Compound  Space group  Case  Functional  Remark  Theoretical electronic band gap [eV]  measured
pyrochlore Ti2Lu2O7  Fd-3m, No. 227  (001)-plane biaxial strain: -1%  HSE  -  4.08  -
FePtNi2  P3m1  -  RPBE  -  0.00  -
PbSe  -  sheet  GLLB-SC  -  2.23  -
ZrPbO2Br2  P4mm, No. 99  -  LDA  -  1.81  -
Hf2GeSiO8  I-4, No. 82  -  HSE06@PBE  -  6.53  -
AgNb  P4/nmm, No. 129  +1% biaxial strain in (001), no Poisson relaxation  GGA-PBEsol  -  0.00  -
cubic K3Bi  Fm-3m  -  GW (G0W0 from PBE)  -  0.74  -
AlGaIn2S6  P-6m2, No. 187  -  HSE06@PBE  -  1.02  -
Na3SbS4  I-43m  at 1 GPa  HSE06@PBE  -  3.09  -
Mo2S3Se  Pm, No. 6  -  HSE06@PBE  -  1.18  Mo2S3Se (alloy, P63/mmc): optical gap = 1.79 eV (1 layer, photoluminescence)
ZrAl2PbO6  P4/mmm, No. 123  -  HSE06@PBE  -  3.22  -
K2TaNbO6  R3m  -  LDA  -  2.20  KTa0.5Nb0.5O3 (alloy): band gap = 3.6 eV
GeC  P63/mmc, No. 194  at 2 gigapascals  PBE0  -  1.35  -
AlGaN2  P3m1, No. 156  -  GW (G0W0 from PBEsol)  -  3.73  -
AlAs  -  -  r²SCAN  -  1.82  band gap = 2.16 eV (cubic, indirect)
CdCsI2Br  Pmmm, No. 47  +2.4% uniaxial deformation along [010]  GGA-PBE  -  1.37  -
GeSi3  P3m1, No. 156  -  PW91  -  0.37  -
Ca2BaAs2  Cmc21, No. 36  -  LDA  -  0.58  -
LuF3  P-3m1, No. 164  -1.2% uniaxial deformation along [0001]  GW (G0W0 from PBE)  doubtful  7.23  -
TiNiAl4  Amm2  +1.5% shear strain between [100] and [001]  GGA-PBE  -  0.00  -
ZnSe  P6222, No. 180  -  PBE+D3(BJ)  -  0.68  ZnSe (zincblende, F-43m): band gap = 2.67 eV
WN  P63mc  on the lattice of NbN  BLYP  -  0.00  -
SnGe13  Cm, No. 8  -  PBE0  -  0.27  -
CaHfO3  Pm-3m  on the lattice of SrHfO3  GW (G0W0 from PBE)  -  4.87  -